Computed values

[DFT (r2SCAN)] trigonal SnSi2CGe2 (P3m1), B(C) defect, 1 in 4 (remark: doubtful): substitution energy = -0.62 eV
[HSE06@PBE] Pd2Pt2TeSe3S4, sheet (remark: doubtful): VBM depth below vacuum = 5.81 eV
[DFT (PBEsol)] trigonal ordered Ga0.5Al0.5P (P3m1), neutral Al(P) defect (site 4 of 6), 36-atom cell: mean outward relaxation of the nearest neighbours around the defect = 0.147 Å, maximum host-atom displacement Δr_max = 0.165 Å
[MACE-MPA-0 (machine-learned potential)] triclinic YLaSiGeO7 (P1): atomic volume = 14.6 Å³ per atom
[DFT (PBE)] tetragonal BaCu2O2 (I41/amd): theoretical E_gap = 1.43 eV
[PBE+D3] MgZnO2 (Cmmm), (010) surface, 11.8 Å film: theoretical E_gap = 0.00 eV [measured: Mg0.5Zn0.5O (alloy): band gap = 4.5 eV (film, metastable solid solution)]
[PBE0] titanium dioxide-II (Pbcn), Ga(Ti) defect, 25% Ga (remark: doubtful): theoretical largest gap near E_F = 2.158 eV [measured: TiO2 (Pbcn): band gap = 3.18 eV (powder, nanostructure, valence-loss EELS and UV-VIS diffuse reflectance)]
[PBE+D3(BJ)] Nb3Se2S4 (P1): ΔH_f = -1.06 eV per atom
[r²SCAN+SOC] VWN2 (Imm2), (100) surface, 9.8 Å film: workfunction = 4.55 eV
[DFT (PBE)] tetragonal Fe2Co3(0 0 1) slab (I4/mmm), 21.2 Å film: magnetic moment per atom = 2.12 μB per atom
[DFT (PBE)] tetragonal ordered Ta0.5Nb0.5Ru (P4/mmm) (remark: doubtful: it includes the strain energy of another functional's geometry): ΔH_f = -0.26 eV per atom
[DFT (PBE)] rhombohedral Li2TaNbO6 (R3), neutral V(Li) defect (site 2 of 2), 40-atom cell, from the pure elements (remark: doubtful: it includes the strain energy of another functional's geometry): E_f = 5.06 eV
[DFT (r2SCAN)] monoclinic lutetium niobate (P2/c), neutral V(Nb) defect, 24-atom cell: mean outward relaxation of the nearest neighbours around the defect = 0.178 Å, maximum host-atom displacement Δr_max = 0.204 Å
[DFT (PBE)] Ni (Fm-3m), neutral Ni vacancy, 27-atom cell, from the pure elements: E_f = 1.52 eV [measured: Ni (fcc, Fm-3m): vacancy formation energy = 1.7 eV]
[DFT (PBEsol)] triclinic AlGa2PAs2 (P1): ρ = 4.393 g/cc, average nearest-neighbour interatomic distance = 2.403 Å, cell parameter a = 6.851 Å, length of lattice vector b = 6.851 Å, c lattice constant = 9.688 Å, average distance between Ga and its 4 nearest neighbours = 2.421 Å
[rev-vdW-DF2] Mo4SSe3Te4 (Pm), neutral Se vacancy (site 3 of 3), 24-atom cell, from the pure elements: E_f = 3.26 eV
[DFT (LDA)] PtNiAl2 (I4/mmm), neutral Pt-on-Ni antisite, 32-atom cell, from the pure elements (remark: doubtful: it includes the strain energy of another functional's geometry): E_f = -0.58 eV
[PBE+D3(BJ)] aluminum arsenide(1 1 0) slab, 6.0 Å film (remark: doubtful: it includes the strain energy of another functional's geometry): γ_surf = 1.02 J m⁻²
[DFT (PBEsol)] trigonal ordered Ta0.5Nb0.5C(10-10) slab (P-3m1), 13.5 Å film: workfunction = 4.66 eV
[DFT (PBE)] trigonal ordered WS0.5Se1.5 (P3m1), Bi(S) defect, 1 in 4 (remark: doubtful: it includes the strain energy of another functional's geometry): substitution energy = 2.93 eV
[DFT (PBEsol)] tetragonal LaMn2Ge2(1 0 1) slab (I4/mmm), 11.4 Å film (remark: doubtful: it includes the strain energy of another functional's geometry): γ_surf = 1.66 J m⁻²
[r²SCAN+D3(BJ)] monoclinic ZrSn3S8 (P2/m), nanosheet, 2 layers: average nearest-neighbour interatomic distance = 2.563 Å, vertical height h between the lowest and highest atoms = 8.935 Å, avg. interlayer spacing = 5.960 Å
[PBE+D3(BJ)] monoclinic SnGeSe3S (Pm): ΔH_f = -0.29 eV per atom
[PW91] rhombohedral Li3Ga2 (R-3m), neutral C(i) defect, 35-atom cell, Ga-rich (remark: doubtful: it includes the strain energy of another functional's geometry): E_f = 2.80 eV